DFT results

* AlO12Ru2Sr6 (C2/m, no. 12): DFT-r2SCAN cell volume per atom 13.4 A^3/atom
* F6KNaTh (P-3, no. 147): DFT-r2SCAN cell volume per atom 15.0 A^3/atom [measured: volume 15.10 Å³/atom (diffraction)]
* BaNd2NiO5 (Immm, no. 71): r²SCAN+U cell volume per atom 14.9 A^3/atom [measured: volume 14.70 Å³/atom (diffraction)]
* MgCl2·2H2O (C2/m, no. 12): r²SCAN+rVV10 cell volume per atom 12.2 A^3/atom [measured: volume 12.65 Å³/atom (298 K, diffraction)]
* MoSiP3O11 (R-3c): r²SCAN+U cell volume per atom 13.0 A^3/atom [measured: volume 12.78 Å³/atom (diffraction)]
* C3Ti4 (C2/m, no. 12): DFT-r2SCAN cell volume per atom 11.5 A^3/atom
* GaAlO3 (Pna21): DFT-r2SCAN cell volume per atom 9.6 A^3/atom
* PON (I212121): DFT-r2SCAN cell volume per atom 12.4 A^3/atom
* MgB9N (R-3m): DFT-r2SCAN cell volume per atom 7.9 A^3/atom [measured: volume 7.96 Å³/atom (293 K, diffraction)]
* HgO2Zn (R-3m, no. 166): DFT-r2SCAN cell volume per atom 13.4 A^3/atom
* Cd2Os2O7 (Fd-3m): DFT-r2SCAN cell volume per atom 12.1 A^3/atom
* Nb2O6Sc (P2_1/c, no. 14): DFT-r2SCAN cell volume per atom 11.9 A^3/atom